Computed values

compound; symmetry; system; experimental value; functional; remark; volume [Å3/atom]
hexagonal Ge2 Hf6 Ni1; P-62m; -; -; BEEF-vdW; -; 19.2
monoclinic Ge1 Ru5; P2/m; -; -; PBEsol; doubtful: it relaxed to a cell whose proportions differ from the given one's by over 8%; 13.6
HfS2; Pca21; -; -; MACE-MPA-0 (machine-learned potential); -; 19.8
orthorhombic ordered Ta3Te1.5S0.5; Amm2; -1% uniaxial strain along [010]; -; rVV10; -; 22.3
cubic Cr1 Mn2 Sn1; F-43m; -; -; PBEsol; doubtful; 13.7
MgHgS2; Pmn21; -; -; r2SCAN; -; 24.2
rhombohedral Ge3 Mg1 S2 Se2; R-3m; -; -; PBEsol; -; 20.1
B2 CoGa; Pm-3m; +1% uniaxial strain along [001]; unstrained CoGa (Pm-3m): volume 11.98 Å³/atom (diffraction); PBEsol; -; 11.6
La4O; Pm-3m; -1.6% biaxial strain in the (110) plane; -; TM; -; 26.9
tetragonal ordered Sn0.5Ge0.5O2; P-42_1m; -; -; r2SCAN; -; 10.7
monoclinic S5 Se1 Sr6; C2/m; +2.25% biaxial strain in the (001) plane; -; PBEsol; -; 27.8
anti-CdI2-type Ta2C; -; -; volume 13.77 Å³/atom (293 K, diffraction); PBEsol; -; 13.6
rhombohedral Cu1 Ga1 La1 Ni1; R3m; -; -; SG4; -; 18.4
hexagonal P2 V1; P6/mmm; -; -; SCAN; -; 13.0
triclinic Br3 I5 O2 W2; P1; -; -; r2SCAN+rVV10; -; 29.4
rhombohedral Bi6 O12 W1; R-3; -; -; MS0; -; 15.4
tetragonal At1 Ca1 F1; P4/nmm; -; -; rev-vdW-DF2; -; 26.2
triclinic Lu5 O12 Sc1 Ta1; P1; -; -; HSE06; -; 12.6
tetragonal Co4 Ga6 Ni1 Pt1; I4/mmm; at 15 GPa; -; r2SCAN; -; 11.4
orthorhombic Au2 Ba2 Ge4 Sb1 Sn1; Amm2; -; -; r2SCAN; -; 25.0
CuPt-ordered GaP0.5As0.5; R3m; -; -; mBEEF; -; 21.6
HfTiBS; P63mc; -; -; r2SCAN+SOC; -; 14.6
rhombohedral Cu2 In4 Ni1; R-3m; +2% biaxial strain in the (0001) plane; -; PET-MAD-S 1.6 (machine-learned potential); -; 19.5
cubic Ca7 Mg1 Si4; P-43m; -; -; PBEsol; -; 28.6